Simulation summary

monoclinic KSmGeSe4 (space group P21) by HSE06 (remark: 4f levels left out) -> calculated direct band gap 2.60 eV, calculated Eg (with SOC) 2.52 eV [measured: band gap = 2.2 eV]
tetragonal AgCd2GaO4 (space group I-42m) by HSE06 -> calculated direct band gap 1.24 eV
rhombohedral Sr2Hf7O16 (space group R-3) by HSE06 -> calculated direct band gap 6.34 eV
pyrochlore neodymium zirconate by HSE06 (remark: 4f levels left out) -> calculated direct band gap 5.17 eV
M'-yttrium tantalate by HSE06 -> calculated direct band gap 6.15 eV, ρ_calc 7.53 g/cm^3, energy relative to the most stable decomposition products -61 meV/atom [measured: YTaO4 (C2/c): band gap = 5.0 eV (transmittance); YTaO4 (M' monoclinic, P2/c): density = 7.55 g/cm³ (lightly doped phosphor)]
orthorhombic BiMoO4 (space group Pna21) by HSE06 -> calculated direct band gap 1.37 eV, calculated Eg (with SOC) 1.23 eV, ρ_calc 7.42 g/cm^3, energy relative to the most stable decomposition products 40 meV/atom
rhombohedral ordered Cd0.8Zn0.2Te (space group R3m) by HSE06 -> calculated direct band gap 1.52 eV, calculated Eg (with SOC) 1.21 eV [measured: Cd0.8Zn0.2Te (alloy, F-43m): optical gap = 1.57 eV (300 K, transmission cut-on energy, optical transmission); Cd0.8Zn0.2Te (alloy, F-43m): band gap = 1.57 eV (300 K, optical transmission cut-on)]
tetragonal Ag2HgSiTe4 (space group I-4) by HSEsol -> calculated direct band gap 1.16 eV, calculated Eg (with SOC) 0.89 eV, ρ_calc 6.50 g/cm^3, energy relative to the most stable decomposition products -13 meV/atom